DFT results

Task: estimate the r2SCAN result for orthorhombic CoNiGeSi (Pmm2).
Answer: atomic volume 11.9 A^3/atom

Task: estimate the PBEsol result for a freestanding sheet of SiP (in-plane εxx = εyy = +2%).
Answer: EA 4.13 eV

Q: What does PBE give for tetragonal ordered Hf0.25Zr0.5Ti0.25O2 (I-4) (uniaxial strain ∥ [001]: +3%)?
A: The electron effective mass m* is 2.96 m_0.

Task: estimate the LDA result for monoclinic Cd3Zn3STe5 (Cm) (under biaxial strain of -1.5% in the (001) plane).
Answer: mh* (harmonic average over directions) 0.191 m_0, strain energy 3.840 meV/atom and half-trace of the in-plane stress tensor (compression negative) -1.450 GPa

Task: estimate the PBEsol result for a freestanding sheet of niobium tungsten telluride NbWTe4.
Answer: density of states within about 0.2 eV of the Fermi energy 0.717 states/eV per atom

In experiments on CuInO2 (R-3m) at ambient pressure, the volume is 13.60 Å³/atom (diffraction).
Q: What does PET-OMAD-S (machine-learned potential) give for tetragonal copper indium oxide CuInO2 (P4mm) (at 8 gigapascals)?
A: The atomic volume is 11.1 A^3/atom.

Q: What does PET-OMAD-S+D3(BJ) (machine-learned potential) give for rhombohedral InSbSe2Te (R3m)?
A: The formation energy is -0.28 eV/atom.

Q: What does PBE give for a sheet of HfZrS4 (+6% biaxial strain in its plane) (remark: doubtful: the result may have an error that comes from the set-up or the analysis)?
A: The electron effective mass m* is 0.62 m_0.

Task: estimate the PET-OMat-S (machine-learned potential) result for cubic V-W-Ti compound V2WTi (Fm-3m) (same cell size and shape as V2WMo).
Answer: incompressibility 186 GPa

Task: estimate the mBJ result for orthorhombic magnesium manganese selenide MgMn2Se3 (Cmcm).
Answer: net spin moment 0.00 Bohr magnetons per atom

Q: What does PBE+D3(BJ) give for hexagonal MoSeTe (P6_3mc)?
A: The electron effective mass m* is 0.50 m_0.

Task: estimate the LAK result for hexagonal Y-Pt-Al compound YPtAl (P-62m) (same cell size and shape as YPtIn).
Answer: density of states within about 0.2 eV of the Fermi energy 0.693 states/eV per atom

Task: estimate the EAM (force field) result for NiCu3 (Cmmm) (-2.4% biaxial strain in the (100) plane).
Answer: strain energy 11.83 meV/atom and half-trace of the in-plane stress tensor (compression negative) -6.896 GPa

Q: What does PET-OMat-S (machine-learned potential) give for trigonal IrCuSbAs (P3m1) (remark: without LO-TO splitting)?
A: The maximum zone-center phonon frequency (no LO-TO splitting) is 220 cm-1.

Q: What does rVV10 give for PtO8ICl (R3)?
A: The formation energy is 0.02 eV/atom.

Q: What does vdW-DF-C09 give for TiCl3 (P-31m)?
A: The net spin moment is 0.25 Bohr magnetons per atom.